Simulation summary

Crystal & Space group & Case & Theory & Remark & Result & measured \\
\hline
RbKLiAs & #11 & - & HSE & - & computed bandgap energy 1.3 eV & - \\
Ba2AuAg3Ge4 & #115 & external pressure of 1.5 GPa & MS0 & - & electronic density of states near the Fermi level (within about 0.2 eV) 0.460 states/eV per atom & - \\
Mg3N2 & P-3m1 & +1.5% biaxial strain in the (11-20) plane & BLYP & - & me* 0.17 m_0 & - \\
ordered Ba0.75Sr0.25O & #65 & - & r²SCAN & doubtful & me* 0.52 m_0 & - \\
Mn2Co3Sn & #164 & - & GGA-PBEsol & - & cell volume per atom 12 Å³ per atom & - \\
Mg4In3Ge & #123 & - & AM05 & - & formation energy from the elements -0.1 eV per atom & - \\
LiAlSe2 & #122 & at the lattice parameters of LiGaSe2 & r²SCAN & - & computed bandgap energy 3.6 eV & unstrained LiAlSe2 (Pna21): band gap = 3.6 eV (powder, optical band gap) \\
Ru2Co3Si10 & #166 & external pressure of 2.5 GPa & vdW-DF-C09 & - & electronic density of states near the Fermi level (within about 0.4 eV) 0.385 states/eV per atom & - \\